According to r2SCAN, the point defect Al(Sn) in rhombohedral SnRu2Cr (R-3m, No. 166) (1 out of 8) has a N(E) within ~0.4 eV of EF of 0.333 states/eV per atom, a net spin magnetic moment per cell of 0.000 μ_B and a largest single-site spin moment (m_max) of 2.624 μ_B.
At the PBEsol level, Sr substituting for W in WAl12 (Im-3) (1 in 4) shows a N(E) within ~0.4 eV of EF of 0.377 states/eV per atom.
According to PBEsol, a neutral Mg-on-Sc antisite in MgSc2In (Fm-3m) (32-atom cell) has a N(E) within ~0.4 eV of EF of 0.767 states/eV per atom.
At the PBEsol level, Sr2Fe2OSe2F2 (I4/mmm) shows a N(E) within ~0.4 eV of EF of 0.434 states/eV per atom, a degree of spin polarisation around EF of -35.89 % and a largest single-site spin moment (m_max) of 3.196 μ_B.
At the LDA level, the point defect In(Ga) (site 2 of 2) in D022 Ga3Hf (1 out of 27) shows a N(E) within ~0.4 eV of EF of 0.280 states/eV per atom.
According to r2SCAN+SOC, tetragonal Os2TaMg (P4/mmm, No. 123) has a N(E) within ~0.4 eV of EF of 0.611 states/eV per atom.
At the LDA level, triclinic barium bismuthate (P-1, No. 2) shows a N(E) within ~0.4 eV of EF of 0.068 states/eV per atom.
According to LDA, the neutral point defect V(Sn) in orthorhombic SnRh5 (Cmmm, No. 65) (36-atom simulation cell) has a N(E) within ~0.4 eV of EF of 1.308 states/eV per atom.
At the HSE12s level, orthorhombic Bi2GaZr2Hf4 (Amm2, No. 38) shows a N(E) within ~0.4 eV of EF of 0.317 states/eV per atom and a mixing enthalpy with respect to P-62m Hf6GaBi2 and P-62m Zr6GaBi2 of -27.87 meV per atom.
At the HSE06 level, the neutral point defect Bi(Y) in cubic Bi3Y4 (I-43d, No. 220) (28-atom simulation cell) shows a N(E) within ~0.4 eV of EF of 0.713 states/eV per atom.
According to LDA, D03 Fe3Ge has a N(E) within ~0.4 eV of EF of 0.968 states/eV per atom, a degree of spin polarisation around EF of -7.57 % and a largest single-site spin moment (m_max) of 2.486 μ_B. When Fe3Ge (Pm-3m) is measured, the ordered moment is 2.2 μB (for Fe, magnetization and Mossbauer spectroscopy).
According to PBEsol, the neutral point defect Sb(Cu) (site 1 of 2) in orthorhombic Cu2Pd5Sb (Fmmm, No. 69) (32-atom simulation cell) has a N(E) within ~0.4 eV of EF of 0.496 states/eV per atom.
At the PBEsol level, the neutral point defect V(Fe) (next to 9 Fe, 1 Mn and 2 Ni) in triclinic NiFe4Mn (P-1, No. 2) (36-atom simulation cell) (remark: doubtful) shows a N(E) within ~0.4 eV of EF of 1.289 states/eV per atom, a degree of spin polarisation around EF of 1.85 %, a net spin magnetic moment per cell of 8.656 μ_B and a largest single-site spin moment (m_max) of 2.317 μ_B.
At the HSE06 level, the neutral point defect V(Hf) (site 2 of 3) in monoclinic TiHf5N6 (P2/m, No. 10) (24-atom simulation cell) shows a N(E) within ~0.4 eV of EF of 0.236 states/eV per atom.
At the PBEsol level, the point defect Al(Pt) in orthorhombic platinum silicide (1 out of 16) (remark: doubtful) shows a N(E) within ~0.4 eV of EF of 0.260 states/eV per atom.
According to optPBE-vdW, tetragonal Cu6AgCo (P4/mmm, No. 123) has a N(E) within ~0.4 eV of EF of 0.651 states/eV per atom, a degree of spin polarisation around EF of -52.23 % and a largest single-site spin moment (m_max) of 1.179 μ_B.
At the r2SCAN-L level, triclinic GaAl11Cu2Ti2 (P1, No. 1) (large pair separation) shows a N(E) within ~0.4 eV of EF of 0.343 states/eV per atom.
At the HSE06 level, the neutral point defect V(N) (next to 3 Mo and 3 Nb) in hexagonal MoNb3N4 (P-6m2, No. 187) (32-atom simulation cell) shows a N(E) within ~0.4 eV of EF of 0.238 states/eV per atom.
According to SCAN, TiV3 (Fm-3m) has a N(E) within ~0.4 eV of EF of 1.737 states/eV per atom.
According to r2SCAN, a neutral Tl vacancy in NiTl2PbO6 (C2) (30-atom cell) has a N(E) within ~0.4 eV of EF of 0.136 states/eV per atom, a degree of spin polarisation around EF of -40.04 %, a net spin magnetic moment per cell of 3.001 μ_B and a largest single-site spin moment (m_max) of 0.819 μ_B.
At the SG4 level, monoclinic W3TaS7Se (Cm, No. 8) shows a N(E) within ~0.4 eV of EF of 0.269 states/eV per atom.
According to r2SCAN, the point defect Zr(W) (site 2 of 2) in monoclinic Pt3Mo7W2 (Pm, No. 6) (1 out of 4) has a N(E) within ~0.4 eV of EF of 0.824 states/eV per atom.
At the PBEsol level, the neutral point defect V(Zn) in orthorhombic Al3ZnCu4 (Pmma, No. 51) (32-atom simulation cell) shows a N(E) within ~0.4 eV of EF of 0.237 states/eV per atom.
At the rev-vdW-DF2 level, monoclinic Pd5Pt2 (C2/m, No. 12) shows a N(E) within ~0.4 eV of EF of 1.660 states/eV per atom.